DFT results

* monoclinic Ba2 H3 N3 Sr4 [C2/m]: HSE03 electron effective mass 0.58 m₀
* Al5P2As2Sb [R3m]: HSEsol computed minimum direct energy gap 1.435 eV
* Mg4Ta2O9 [P3]: DFT-r2SCAN mean density of states in a window of roughly ±0.4 eV centred on EF 0.377 states/eV per atom
* cubic LaCu5 intermetallic [F-43m]: DFT-r2SCAN ρ 8.326 g/cc, average nearest-neighbor distance ⟨dNN⟩ 2.637 Å, unit-cell parameter a 7.142 Å, avg. NN distance at the La site (16 neighbors) 2.998 Å
* trigonal Ag3Ir2Co5 intermetallic [P3m1]: vdW-DF-cx magnetization M 0.8 μB/atom
* orthorhombic MnAlGe (manganese aluminum germanide) [Pmmn], moments aligned ↑↑↓↓: SOGGA mean density of states in a window of roughly ±0.4 eV centred on EF 0.556 states/eV per atom, maximum atom-resolved spin moment 1.931 μ_B; vs measured: MnAlGe (P4/nmm): ordered moment 1.4 μB (powder, for Mn, neutron diffraction)
* rhombohedral S2 Se2 Ta1 V1 [R3m], in the unit cell of TaMoS2Se2: rMS-RPBEl magnetization M 0.2 μB/atom
* C10H6In2F4N4 [C2/m]: HSE06+BSE binding energy Eb of the lowest-energy direct exciton 1.263 eV, first bright exciton energy EX 3.203 eV, 589 nm refractive index with excitonic contributions included 1.815
* tetragonal Ac2 Hf1 N2 Te2 [I4/mmm]: WC strong-absorption edge at α = 10 × 10⁴ cm⁻¹ 1.813 eV, reflectivity at 589 nm 36.26 %, RI at 589 nm 3.856, optical extinction coefficient at a wavelength of 589 nm 0.785, RI at 193 nm 1.740, optical extinction coefficient at a wavelength of 193 nm 2.163
* CN [Pnnm], at 4 GPa: DFT-HSE06 volume 6 A^3/atom
* orthorhombic Cl1 Cr2 I1 S2 [Pmm2]: r2SCAN+SOC maximum atom-resolved spin moment 3.076 μ_B, maximum on-site orbital magnetic moment (absolute value) 0.021 μ_B
* orthorhombic Al3 As5 B2 [Imm2]: PET-OMAD-S (machine-learned potential) (remark: without LO-TO splitting) highest phonon wavenumber at q = 0 (without LO–TO splitting) 596 cm-1